{"formula": "PdF2-type nickel fluoride", "xc": "r2SCAN+U", "highest magnetic moment on any atom [Bohr magnetons]": 1.76, "magnetic polarization J [T]": 0.00, "energy by which FM order is favored over the best competing order [meV per magnetic atom]": -11, "lab value": "NiF2 (rutile, P42/mnm): ordered moment 2 μB (for Ni)"}
{"formula": "HfTi₂VCN₃", "sg": "P4/mmm, no. 123", "xc": "r²SCAN", "highest magnetic moment on any atom [Bohr magnetons]": 0.90, "magnetic polarization J [T]": 0.00, "spin polarization ratio at the Fermi energy (absolute value) [%]": 0.00, "energy by which FM order is favored over the best competing order [meV per magnetic atom]": -36}
{"formula": "Cr₃Ga", "sg": "Fm-3m, no. 225", "xc": "r²SCAN", "highest magnetic moment on any atom [Bohr magnetons]": 2.76, "magnetic polarization J [T]": 0.64, "spin polarization ratio at the Fermi energy (absolute value) [%]": 74}
{"formula": "MnPtSi", "sg": "F-43m, no. 216", "xc": "r²SCAN", "highest magnetic moment on any atom [Bohr magnetons]": 3.71, "magnetic polarization J [T]": 0.82, "spin polarization ratio at the Fermi energy (absolute value) [%]": 2, "energy by which FM order is favored over the best competing order [meV per magnetic atom]": 55, "lab value": "MnPtSi (Pnma): saturation moment per atom 0.9667 μB (powder, in a saturating field, 1.8 K, SQUID magnetometry)"}